Computed values

Task: estimate the r2SCAN meta-GGA result for magnesium silicon nitride (Cm, monoclinic) (keeping the MgGeN2 lattice).
Answer: shear modulus (Hill average) 98.92 GPa, Young's modulus (Hill average) 231.7 GPa, Poisson's ratio (Hill average) 0.171, longitudinal speed of sound in a polycrystal 9.380 km/s and transverse speed of sound in a polycrystal 5.908 km/s
Experiment gives unstrained MgSiN2 (Pna21) a shear modulus of 113 GPa (powder), a Young's modulus of 281 GPa (powder), a Poisson's ratio of 0.246 (powder), a longitudinal speed of sound of 10.33 km/s (polycrystal) and a transverse speed of sound of 5.99 km/s (polycrystal).

Q: What does GFN1-xTB (tight binding) give for Ag7Cu (P4/mmm)?
A: The shear modulus (Hill average) is 22.16 GPa, the Young's modulus (Hill average) is 62.28 GPa, the elastic constant C11 is 138.3 GPa, the elastic constant C12 is 87.87 GPa, the elastic constant C13 is 102.7 GPa and the elastic constant C33 is 123.7 GPa.